## SrAg2GaS4(100) surface in I-42m, No. 121, d_slab = 13.5 Å
DFT (PBEsol) results
WF: 5.96 eV

## Ba6ZrO8 in I4/mmm, No. 139, potassium substitutional on barium, substituted fraction x = 1/12
DFT (r2SCAN) results
lattice parameter a: 7.619 angstrom
c: 10.72 angstrom
mean distance between the dopant and its 6 nearest neighbours: 2.805 angstrom
relative change in volume per atom: -0.476 %

## YScSb2 in Pmmn, (100) surface, 8.4 Å film
DFT (PBEsol) results
γ_surf: 1.16 J/m2

## SnZnO2 in P-1, neutral Sn vacancy (4-fold site), 32-atom cell, from the pure elements
BEEF-vdW results
remark: doubtful: it includes the strain energy of another functional's geometry
ΔEf: 1.89 eV

## NaTlCdTe2 in C2/m, No. 12, neutral lithium at an interstitial site, 30-atom simulation cell
DFT (r2SCAN) results
maximum atomic displacement in the host lattice: 0.189 angstrom

## rock-salt PbTe in Fm-3m, neutral Pb-on-Te antisite, 32-atom cell, Te-rich
MACE-MPA-0 (machine-learned potential) results
ΔEf: 2.67 eV

## Ca6Mg2N in Fm-3m, No. 225, neutral nitrogen vacancy, 36-atom simulation cell
rev-vdW-DF2 results
electronic DOS in a window of about ±0.4 eV centered on the Fermi energy: 0.887 states/eV per atom

## TaNbAgS4, neutral Nb vacancy in a sheet, 28-atom cell
optB88-vdW results
remark: doubtful
WF: 6.08 eV

## Al2MnWO8(010) surface in Cmmm, No. 65, d_slab = 9.7 Å
r²SCAN+rVV10 results
electron affinity: 6.27 eV

## Ga2AlN3 in Pm
hybrid DFT (HSE06) results
theoretical width of the largest electronic gap close to EF: 3.699 eV
theoretical ε(lowest unoccupied) − ε(highest occupied): 3.699 eV
observed: Ga2AlN3 (alloy, P63mc): band gap = 4.09 eV (film, photoluminescence peak)

## ThRuSi3 in I4mm, No. 107, neutral hydrogen at an interstitial site, 25-atom simulation cell
DFT (r2SCAN) results
electronic DOS in a window of about ±0.4 eV centered on the Fermi energy: 0.336 states/eV per atom

## cubic ZrV2O7 in Pa-3, No. 205, platinum substitutional on zirconium, substituted fraction x = 1/4
optB88-vdW results
remark: doubtful: it includes the strain energy of another functional's geometry
ΔE_sub: 10.30 eV

## Cs2SnCl4I2 in I4/mmm, No. 139
DFT (PBEsol) results
V/N: 34.9 Å3/atom

## Hf2NiGe2 in C2/m, (010) surface, 3.9 Å film
DFT (r2SCAN) results
electronic DOS in a window of about ±0.2 eV centered on the Fermi energy: 0.622 states/eV per atom

## InGa7AsP7 in Pm, far pair
r²SCAN+D3(BJ)-ATM+SOC results
remark: doubtful: it includes the strain energy of another functional's geometry
pairwise interaction energy ΔE_int (positive = repulsive): 0.095 eV

## RuRhAl12 in Amm2, No. 38, neutral rhodium self-interstitial, 28-atom supercell, elemental reference states
vdW-DF-C09 results
remark: doubtful: it includes the strain energy of another functional's geometry
ΔEf: -0.78 eV

## Ga3Al2BAs6 in P1, No. 1, mercury substitutional on aluminum (site 1 of 2), substituted fraction x = 1/4
MACE-MPA-0+D3(BJ) (machine-learned potential) results
ΔE_sub: 1.56 eV

## Ga4AlAsSb4 in R3m, No. 160
DFT (PBEsol) results
ΔEf: -0.14 eV/atom

## GaAl2P3 in Pmm2, No. 25, cadmium substitutional on aluminum (site 2 of 3), substituted fraction x = 1/8
hybrid DFT (HSE06) results
theoretical width of the largest electronic gap close to EF: 1.873 eV
theoretical ε(lowest unoccupied) − ε(highest occupied): 0.000 eV

## fluorite-type NpH2, tantalum substitutional on neptunium, substituted fraction x = 1/16
DFT (PBEsol) results
remark: not the ground state
ΔE_sub: -0.56 eV

## Ag2SiS3 in P21/c, No. 14, mercury substitutional on silver (4-fold site), substituted fraction x = 1/8
DFT (r2SCAN) results
theoretical width of the largest electronic gap close to EF: 1.319 eV
theoretical ε(lowest unoccupied) − ε(highest occupied): 0.000 eV

## Hg3Zn2Se2Te3 in Cm, No. 8, neutral zinc vacancy (next to 2 Se and 2 Te), 30-atom simulation cell
DFT (r2SCAN) results
theoretical width of the largest electronic gap close to EF: 0.393 eV
theoretical ε(lowest unoccupied) − ε(highest occupied): 0.000 eV

## PtCoGe, (010) slab, ca. 9 Å thick, in the ordered crystal's own setting, outermost Co sites occupied by Ru
hybrid DFT (HSE06) results
electronic DOS in a window of about ±0.2 eV centered on the Fermi energy: 0.315 states/eV per atom
DOS spin polarization near EF: 2.03 %
largest local spin magnetic moment μ_spin: 1.918 μ_B

## Zr2Ta3Ge4(010) surface in P21/c, No. 14, d_slab = 13.9 Å
r²SCAN+SOC results
electronic DOS in a window of about ±0.2 eV centered on the Fermi energy: 0.414 states/eV per atom